Calculated properties

PBEsol gives Fe5Co3 in Im-3m a density of states within about 0.2 eV of the Fermi level of 0.492 states/eV per atom, a spin polarisation near the Fermi level of -34.69 % and a largest spin moment on one atom of 2.654 μB.
PET-MAD-S 1.6+D3(BJ) (machine-learned potential) predicts that Sb₄S₃Se₃ in P2₁/m, No. 11 (biaxially strained by +1% in the (001) plane) has an energy relative to the unstrained cell of 1.071 meV/atom and a mean in-plane stress, positive in tension of 0.644 GPa.
PBE gives wurtzite GaSb in P63mc a lowest optical phonon at the zone centre (negative if imaginary) of 39.11 cm⁻¹.
PET-OMat-S (machine-learned potential) predicts that TaNbP₂ in Imm2, No. 44 (shear strain of +4.5% between the [010] and [100] directions) has an energy relative to the unstrained cell of 18.44 meV/atom and a shear stress of 8.068 GPa.
PBE gives SnPN3 in Amm2 (remark: doubtful) a formation energy of 0.1 eV/atom.
PET-MAD-S 1.6 (machine-learned potential) predicts that an ultrathin sheet of C (uniaxial strain of -1% in the sheet plane, transverse to the shortest primitive vector) (remark: without LO-TO splitting) has a highest zone-center phonon frequency of 1390 cm-1.
LDA gives an ultrathin sheet of Sc₂SbAsSe₃Te₃ (remark: doubtful) an electron affinity of 4.1 eV.
r2SCAN predicts that wurtzite GaAs in P63mc has a bulk modulus of 73 GPa. In experiments on GaAs (cubic, F-43m), the bulk modulus is 75 GPa.
PET-MAD-S 1.6 (machine-learned potential) predicts that IrRh2 in P-3m1 (-1.6% biaxial strain in the (0001) plane) has an energy relative to the unstrained cell of 13.79 meV/atom and a mean in-plane stress, positive in tension of -10.33 GPa.
GFN1-xTB (tight binding) gives a sheet of MoSSe (+1% biaxial strain in its plane) an energy relative to the unstrained cell of 1.904 meV/atom and a mean in-plane stress, positive in tension of 0.954 N/m.
PET-MAD-S 1.6 (machine-learned potential) predicts that rock-salt SrS has a volume of 28 Å³/atom. Experiment gives it a volume of 27.14 Å³/atom (diffraction).
PBE gives La-123 (Ba₂LaCu₃O₇) (ε_[001] = -3%, uniaxial) (remark: doubtful) a density of states within about 0.4 eV of the Fermi level of 0.391 states/eV per atom.
PBEsol predicts that CsRbAgInCl₆ in F4̄3m, No. 216 (in the CsRbAgInBr₆ lattice) has a computed smallest direct gap of 1.051 eV.
PET-OMat-S (machine-learned potential) gives Ru₄Pd in P3̄m1, No. 164 a lowest optical phonon at the zone centre (negative if imaginary) of 41.46 cm⁻¹.
HSE06 predicts that HfSn₃O₈ in C222, No. 21 has a computed band gap of 4.2 eV.
PBE+U predicts that Eu2AlTaO6 in Fm-3m has a largest spin moment on one atom of 6.730 μB.